Computed values

| Crystal | Symmetry | System | Method | Result | lab value |
|---|---|---|---|---|---|
| Cd$_{3}$SeTe$_{2}$(010) slab | Cc | 13.5 Å thin film | HSE06 | ionisation energy 5.85 eV | - |
| Pt$_{7}$Cu$_{2}$ | P$\bar{3}$1m | point defect Fe$_{Cu}$, on 1 of 6 sublattice sites | PBEsol | electronic DOS in a window of about ±0.4 eV centered on the Fermi energy 1.031 states/eV per atom; spin polarization near the Fermi level -4.88 %; total spin moment per cell 4.764 μ_B; maximum spin magnetic moment on a single atom 3.330 μ_B | - |
| NbW$_{2}$MoS$_{8}$ | Imm2 | neutral point defect V$_{S}$ (site 3 of 4), 24-atom supercell, referenced to the pure elements | r2SCAN+D3(BJ) | formation energy E$_{f}$ 3.81 eV | - |
| Ta$_{5}$NbRu$_{6}$ | C2/m | neutral point defect V$_{Ta}$ (site 1 of 3), 24-atom supercell, referenced to the pure elements | PBEsol | formation energy E$_{f}$ 3.36 eV | - |
| MgAlB$_{4}$(11$\bar{2}$0) slab | P6/mmm | 9.1 Å thin film | HSE06 | vacuum work function 4.69 eV | - |
| TaCo$_{2}$Al | Fm$\bar{3}$m | - | PBEsol | electronic DOS in a window of about ±0.2 eV centered on the Fermi energy 0.435 states/eV per atom; mean carrier speed at the Fermi energy 2.928 10⁵ m/s; spin polarization near the Fermi level 17.19 %; maximum spin magnetic moment on a single atom 0.994 μ_B | ordered moment 0.75 μB (for Co) |
| tetragonal YC2 | I4/mmm | (001) surface, 12.3 Å film | r2SCAN | average distance from each atom to its closest neighbor 1.658 angstrom; distance between the top and bottom atomic planes of the slab 10.53 angstrom; minimum atomic pair distance r$_{min}$ 1.289 angstrom | - |
| InAlCl$_{6}$ | C2 | 2D form, 1-layer-thick film | r2SCAN+rVV10 | ionisation energy 8.32 eV | - |